{"formula": "EuFCl", "sg": "P4/nmm", "case": "+2% uniaxial strain along [001]", "xc": "PBEsol", "theoretical electronic band gap [eV]": 0.44}
{"formula": "CdSn2Se2Te", "sg": "Fmm2", "case": "on the lattice of GeSn2Se2Te", "xc": "PBEsol", "theoretical electronic band gap [eV]": 0.00}
{"formula": "Pb₂SnCdTe₄", "sg": "R3m, rhombohedral", "case": "R3m configuration, 10% heteroatomic pairs", "xc": "HSE06", "theoretical electronic band gap [eV]": 0.34}
{"formula": "In4BiAs2", "sg": "P1", "xc": "HSE06", "theoretical electronic band gap [eV]": 0.00}
{"formula": "Sc₂CS", "sg": "R3̄m, rhombohedral", "xc": "PBEsol", "theoretical electronic band gap [eV]": 0.00}
{"formula": "MoNi₃", "sg": "Pmmn, orthorhombic", "case": "(001)-plane biaxial strain: +1.6%", "xc": "HSE06", "theoretical electronic band gap [eV]": 0.00}
{"formula": "Ca2SrCuO4", "sg": "Cmmm", "xc": "LDA", "theoretical electronic band gap [eV]": 0.00}
{"formula": "YSc₂GaN₄", "sg": "Cm, monoclinic", "xc": "r2SCAN", "theoretical electronic band gap [eV]": 1.06}
{"formula": "HfMn₂Zn₃", "sg": "P4/mmm, tetragonal", "xc": "HSE03", "theoretical electronic band gap [eV]": 0.00}
{"formula": "C₁₀H₁₁NTe", "sg": "P1̄, triclinic", "case": "pressure: 2 GPa", "xc": "HSE06+D3(BJ)", "theoretical electronic band gap [eV]": 3.52}
{"formula": "Cd₃Hg₂STe₄", "sg": "R3m, rhombohedral", "xc": "HSE06", "theoretical electronic band gap [eV]": 0.69}
{"formula": "BaMg₂Si₂O₇", "sg": "C2/c, monoclinic", "case": "uniaxially strained by -2% along [100]", "xc": "GW (G0W0 from r2SCAN)", "theoretical electronic band gap [eV]": 7.37}
{"formula": "HfAl₂F₈", "sg": "C2/m, monoclinic", "case": "(010)-plane biaxial strain: -1%", "xc": "r2SCAN", "theoretical electronic band gap [eV]": 2.87}
{"formula": "Sn2In2Te5", "sg": "P-3m1", "case": "P-3m1 order with 0% unlike pairs", "xc": "HSE06", "theoretical electronic band gap [eV]": 0.00}
{"formula": "RhCo₃O", "sg": "Pm3̄m, cubic", "xc": "LDA", "theoretical electronic band gap [eV]": 0.00}
{"formula": "Ir₃RhCo₆", "sg": "P3m1, trigonal", "xc": "PBEsol+DMFT", "theoretical electronic band gap [eV]": 0.00}
{"formula": "GeO2", "sg": "I41/amd", "xc": "DD-r2SCANH", "theoretical electronic band gap [eV]": 5.99, "measured": "GeO2 (rutile, P42/mnm): band gap = 4.6 eV (single crystal, spectroscopic ellipsometry)"}
{"formula": "NaSr₂Ca₂B₃N₆", "sg": "Fmmm, orthorhombic", "xc": "HSE06", "theoretical electronic band gap [eV]": 3.16}
{"formula": "V₃WCN₂", "sg": "Imm2, orthorhombic", "case": "at the lattice parameters of Nb₃WCN₂", "xc": "r2SCAN", "theoretical electronic band gap [eV]": 0.00}
{"formula": "TaMo", "sg": "C2/m", "xc": "HSE06", "theoretical electronic band gap [eV]": 0.00}
{"formula": "RuPd2NiSi4", "sg": "Pm", "case": "+1% uniaxial strain along [010], other dimensions held", "xc": "PBEsol", "theoretical electronic band gap [eV]": 0.00}
{"formula": "Ta₂Pt₂SiGe", "sg": "Pm, monoclinic", "xc": "HSE06", "theoretical electronic band gap [eV]": 0.00}
{"formula": "TiCoSi", "sg": "Pnma, orthorhombic", "case": "uniaxially strained by -2% along [100]", "xc": "WC", "theoretical electronic band gap [eV]": 0.00}
{"formula": "GeC", "sg": "P3m1", "case": "at 2 GPa", "xc": "GW (G0W0 from r2SCAN)", "theoretical electronic band gap [eV]": 2.57}